First-principles data

DFT-LDA predicts that Ta2Ir (I4/mmm, No. 139) (+2% [001] uniaxial strain, lateral dimensions fixed) has a calculated E_gap of 0.00 eV.
r2SCAN meta-GGA predicts that Pt4BSi (C2/m, No. 12) has a mean density of states in a window of roughly ±0.2 eV centred on EF of 0.138 states/eV per atom.
WC predicts that MgScAlTe4 (I-4, No. 82) (ε_[110] = -1%, uniaxial) has a calculated minimum vertical band gap of 1.558 eV.
r2SCAN meta-GGA predicts that Mg2CuAu3Zn10 (Cm, No. 8) has a D_calc of 9.061 g cm⁻³, an average distance from each atom to its closest neighbor of 2.608 Å, an a-axis length of 10.30 Å, a b of 8.515 Å, a lattice constant c of 5.905 Å and a cell angle beta (conventional cell) of 106.2 deg.
GAM gives Ta4VW (P4mm, No. 99) a mean density of states in a window of roughly ±0.4 eV centred on EF of 1.244 states/eV per atom.
r2SCAN meta-GGA predicts that Co3Zn2B2 (Cmmm, No. 65) (AFM stacking of FM (100) layers) has a magnetization M of 0.00 μB/atom.
PET-OMAD-S (machine-learned potential) gives MgPb2S2Se (I4mm, No. 107) a lowest ω_opt(Γ) (< 0 if imaginary) of -115.3 cm⁻¹.
r2SCAN meta-GGA predicts that ordered Cd0.8Zn0.2S0.2Te0.2Se0.6 (C2, No. 5) (+2.4% [010] uniaxial strain, lateral dimensions fixed) has an energy difference ΔE with respect to the unstrained lattice of 2.887 meV per atom and a uniaxial normal stress (compression negative) of 1.586 GPa.
r2SCAN meta-GGA predicts that FePbGe (Pbcm, No. 57) has an atomic volume of 19.0 Å3/atom.
DFT (PBEsol) predicts that ordered Mg0.5Cd0.5 (P4/mmm, No. 123) has an atomic volume of 20.6 Å3/atom. Measurements on Mg0.5Cd0.5 (Pmma) find a volume of 21.31 Å³/atom (diffraction).
HSE06 hybrid DFT predicts that SrPdSb2O6 (R3, No. 146) (remark: doubtful: it includes the strain energy of another functional's geometry) has an enthalpy of formation of -1.19 eV/atom.
HSE06 hybrid DFT gives Fr3CuAg2Bi2 (P-1) (P-1 order with 33% unlike pairs) (remark: doubtful: it includes the strain energy of another functional's geometry) a ΔE relative to the C2/m ordered structure (67% unlike pairs) of -0.839 meV per atom.